Calculated properties

Crystal; Space group; Case; Theory; Remark; Result; measured
tetragonal Ti2NbSi2; No. 127; -; PBEsol; -; mean atomic volume 15 Å3/atom; -
rhombohedral CdGa4As4S; No. 160; (11-26) surface plane; r²SCAN+rVV10; may be polar; surface energy γ 1.0 J/m²; -
orthorhombic HfAl; No. 62; -; r2SCAN; -; bulk elastic modulus 120 GPa; -
hexagonal Ti2InN; No. 194; -; PBEsol; -; "D_calc 6.65 g cm⁻³; energy relative to competing phases -68 meV/atom; total density of states (TDOS) at E_F 0.58 per eV per atom"; density = 6.54 g/cm³ (theoretical density from lattice parameters)
β-MgMoO4; C2/m; interstitial H; r²SCAN, against HSE06's band edges; -; "E_A − E_V 4.73 eV; defect formation energy of the +1 hydrogen interstitial at the valence band edge with respect to gaseous H2 -2.16 eV"; -
NaCl-type NdBi; -; -; r²SCAN+rVV10; -; E_f -1.2 eV atom⁻¹; formation enthalpy = -222.9 kJ/mol (give or take 0.022, at room temperature, by direct calorimetry)
tetragonal ScNb2O6; No. 136; -; r2SCAN; -; "largest atomic magnetic moment 0.19 Bohr magnetons; magnetic polarization J 0.00 T; spin polarization ratio at the Fermi energy (absolute value) 0.00 %; energy change from FM to the most stable non-FM ordering -12 meV per magnetic atom"; -
orthorhombic Bi2ZrO5; No. 62; substitutional lead on the bismuth site; derived from HSE06, and from the study of a defect (r²SCAN, against HSE06's band edges); -; distance from the dopant's acceptor transition level to the nearer of the VBM and CBM 0.38 eV; -
tetragonal Cs3Ag2Hg7; No. 139; -; r²SCAN+rVV10; -; mean atomic volume 36 Å3/atom; -
triclinic La17Sn6WO36; No. 1; -; r2SCAN; the magnetic order is undecided; net magnetization 0.0 Bohr magnetons per atom; -
rhombohedral Ti2Ta2C3; No. 166; (10-17) surface plane, slab: large; r2SCAN; -; "r²SCAN ΔE_ads(H) -1.49 eV; r²SCAN ΔE_ads(Cl) -2.78 eV; E_ads(H) − E_ads(Cl) (r2SCAN) 1.29 eV"; -
monoclinic ScSbS3; No. 11; -; the RPA on parting layers (on PBEsol's orbitals, with r²SCAN+rVV10's spacing and relaxation); -; RPA interlayer binding energy 15.5 meV/Å^2; -
orthorhombic ordered Mg0.5Cd0.5Se0.5S0.5; No. 29; -; HSE06; -; theoretical direct band gap 2.79 eV; -
tetragonal Cu16Fe7ScSn8Se32; No. 121; -; r2SCAN; -; "D_calc 5.51 g cm⁻³; energy relative to competing phases 45 meV/atom; atomization energy per atom 3.62 eV atom⁻¹; total density of states (TDOS) at E_F 0.10 per eV per atom"; -
cubic PdSbTe; No. 198; (201) surface plane; r2SCAN; -; work function 4.7 eV; -
orthorhombic SrLuCuS3; No. 63; -; r2SCAN; -; bulk elastic modulus 62 GPa; -